Calculations on Pb₆SeS₂Br₆ (#12) with r²SCAN+rVV10 yield a volume of 31.8 Å^3/atom. With r2SCAN, we obtain for CoPtNi₂Ge₂ (#99) a volume of 12.8 Å^3/atom. With PBEsol, we obtain for BaCaZnIn (F-43m) a volume of 30.2 Å^3/atom. Calculations on KLi₂As (#59) with PBE0-1/3 yield a volume of 23.0 Å^3/atom. Calculations on Zr₆MoWN₁₂ (#8) with PBEsol yield a volume of 12.2 Å^3/atom. Calculations on Sn₂Si₇C (#160) with PET-OMAD-S (machine-learned potential) yield a volume of 20.4 Å^3/atom. Calculations on Bi₃Sb₃Se₄S₂Te₃ (#1) with r²SCAN+D3(BJ) yield a volume of 29.3 Å^3/atom. With HSE06, we obtain for SrSiO₃ (#33) a volume of 17.2 Å^3/atom. As measured, SrSiO3 (C2/c) has a volume of 14.92 Å³/atom (293 K, diffraction). With PBEsol, we obtain for NaBC (#187) a volume of 9.4 Å^3/atom. Calculations on Cs₂AcBiTe₄ (#10) with r2SCAN yield a volume of 44.3 Å^3/atom. Calculations on Y₅AsSb₄ (#139) with PBEsol yield a volume of 27.7 Å^3/atom. With SevenNet-l3i5+D3(BJ) (machine-learned potential), we obtain for Cd₄OS₃ (#31) a volume of 22.7 Å^3/atom. With PBEsol, we obtain for Mg₁₂Zn₂InGa₃ (#174) a volume of 19.8 Å^3/atom. Calculations on RbAuCdS₂ (#54) with PET-MAD-S 1.6 (machine-learned potential) yield a volume of 27.6 Å^3/atom. Measurements on it find a volume of 27.03 Å³/atom (diffraction). Calculations on CsAsF₄ (#5) with SevenNet-l3i5 (machine-learned potential) yield a volume of 22.5 Å^3/atom. In the lab, CsAsF4 (P21) shows a volume of 21.10 Å³/atom (diffraction). Calculations on HfZr₃Ni₄Ga₂Sb₂ (#5) with HSE06 yield a volume of 17.8 Å^3/atom. With r2SCAN, we obtain for Mg2Ag2In (P4/mbm) a volume of 19.8 Å^3/atom. Calculations on Hf₂Ti₂CrN₄ (#8) with SevenNet-l3i5 (machine-learned potential) yield a volume of 11.4 Å^3/atom. Calculations on SrAu₃Ga (#129) with r2SCAN yield a volume of 22.3 Å^3/atom. Calculations on Sr₂Pd₃ZnGa₄ (#115) with PET-OMat-S (machine-learned potential) yield a volume of 20.7 Å^3/atom. With PBEsol, we obtain for PbSnSTe (#25) a volume of 28.5 Å^3/atom. Calculations on IrNi₆Ag (#69) with MACE-MPA-0 (machine-learned potential) yield a volume of 12.3 Å^3/atom. With r2SCAN, we obtain for H₂MgHgO₂F₂ (#6) a volume of 10.5 Å^3/atom. Calculations on MgLuAlO4 (R3m) with r2SCAN yield a volume of 11.5 Å^3/atom. With MACE-MPA-0 (machine-learned potential), we obtain for NbCo4Al5 (P4/mmm) a volume of 12.6 Å^3/atom. With PBEsol, we obtain for TaRuNiSi3 (Cm) a volume of 14.9 Å^3/atom. Calculations on CrGa2S4 (P-3m1) with rVV10 yield a volume of 20.8 Å^3/atom. Calculations on Ba₂CdP₂ (#36) with PBEsol yield a volume of 29.5 Å^3/atom. With r2SCAN, we obtain for FeCo₅Al₆ (#65) a volume of 11.3 Å^3/atom. Calculations on Nb₆Mo₅Cu (#71) with PET-OMat-S (machine-learned potential) yield a volume of 16.7 Å^3/atom. Calculations on W₃MoS₇Se (#6) with r²SCAN+D3(BJ) yield a volume of 18.3 Å^3/atom. Calculations on K₂AsOF₅ (#107) with r2SCAN yield a volume of 15.2 Å^3/atom.